- Al<sub>4</sub>F<sub>25</sub>H<sub>7</sub>Li<sub>20</sub> [#8]: r²SCAN calculated band gap 5.47 eV
- Lu2P3N7 [P-421m]: HSEsol calculated band gap 4.50 eV
- Mg2As2O7 [P21]: r²SCAN calculated band gap 4.21 eV
- Sm<sub>5</sub>Ag<sub>8</sub>In<sub>3</sub> intermetallic [#221]: r²SCAN (remark: 4f levels left out) calculated band gap 0.00 eV
- In3GaN4 [I-42m]: G0W0 with spin-orbit coupling calculated band gap 0.70 eV
- Nb11Mo6ReO48 [P1]: HSE06 calculated band gap 1.19 eV
- bismuth hafnium zirconium oxide BiHf<sub>7</sub>Zr<sub>8</sub>O<sub>32</sub> [#111]: r²SCAN calculated band gap 1.03 eV
- As<sub>3</sub>O<sub>12</sub>Sr<sub>2</sub>Ta [#162]: HSE06 calculated band gap 5.00 eV
- Mo2Te3Se [P3m1]: HSE06 calculated band gap 0.99 eV
- Cu2InBS4 [I-4, #82]: r²SCAN+rVV10 calculated band gap 1.59 eV
- lithium tantalate (LiTaO<sub>3</sub>) [#62]: HSE06 calculated band gap 4.27 eV [measured: LiTaO3 (R3c): band gap 4.5 eV (UV absorption edge)]
- SeTeZn<sub>2</sub> [#160]: HSE06+D3 calculated band gap 1.58 eV [measured: ZnSe0.5Te0.5 (alloy, F-43m): band gap 2.12 eV]
- AlGeKO<sub>4</sub> [#4]: r²SCAN calculated band gap 3.76 eV
- lead bismuth telluride PbBi<sub>2</sub>Te<sub>7</sub> [#164]: HSE06 (remark: without spin-orbit coupling) calculated band gap 0.83 eV
- C<sub>2</sub>S<sub>3</sub>Ti<sub>4</sub> [#194]: r²SCAN calculated band gap 0.00 eV
- Pt<sub>2</sub>FeIn intermetallic [#123]: r²SCAN calculated band gap 0.00 eV